{"compound": "monoclinic Pt5Ge", "space_group": "C2/m, #12", "method": "PBEsol", "density of states within about 0.2 eV of the Fermi level [states/eV per atom]": 0.899, "shear modulus (Hill average) [GPa]": 45.65, "Young's modulus (Hill average) [GPa]": 129.0, "Poisson's ratio (Hill average)": 0.413, "longitudinal speed of sound in a polycrystal [km/s]": 3.999, "transverse speed of sound in a polycrystal [km/s]": 1.540}
{"compound": "trigonal CsNaPH", "space_group": "P3m1, #156", "system": "at 3 GPa", "method": "r2SCAN+D4", "remark": "without LO-TO splitting", "highest zone-center phonon frequency [cm-1]": 2264}
{"compound": "Li3As", "space_group": "P63/mmc", "experiment": "volume = 16.27 Å³/atom (diffraction)", "method": "PBEsol", "volume [Å³/atom]": 15.7}
{"compound": "tetragonal NbAu2Zn3", "space_group": "P4/mmm, #123", "method": "r2SCAN", "density of states within about 0.2 eV of the Fermi level [states/eV per atom]": 0.387, "Drude plasma energy (mean over directions) [eV]": 6.260, "Drude plasma energy (in the basal plane) [eV]": 6.382, "Drude plasma energy (along c) [eV]": 6.006, "resistivity times mean free path, ρλ (mean over directions) [10⁻¹⁶ Ω m²]": 10.04, "resistivity times mean free path, ρλ (in the basal plane) [10⁻¹⁶ Ω m²]": 9.896}
{"compound": "tetragonal RbMgTlF4", "space_group": "I4mm, #107", "system": "+2.4% biaxial strain in the (001) plane", "method": "PBEsol", "lowest optical phonon at the zone centre (negative if imaginary) [cm⁻¹]": 42.49, "mean electronic relative permittivity": 2.731, "long-wavelength refractive index (mean over directions)": 1.653, "birefringence (extraordinary less ordinary index)": -0.048}
{"compound": "monoclinic ordered Mg0.25Zn0.75Se0.25S0.25Te0.5", "space_group": "Pm, #6", "method": "MACE-MPA-0 (machine-learned potential)", "lowest optical phonon at the zone centre (negative if imaginary) [cm⁻¹]": 43.63}
{"compound": "HgO", "space_group": "P3221", "system": "+2.4% uniaxial strain along [0001]", "method": "HSE06+D3", "remark": "doubtful: two programs disagree under rVV10", "theoretical smallest direct gap [eV]": 2.847}
{"compound": "tetragonal YCu2GeAs", "space_group": "I4mm, #107", "system": "on the lattice of YRu2GeAs", "method": "PBEsol", "lowest optical phonon at the zone centre (negative if imaginary) [cm⁻¹]": -86.45}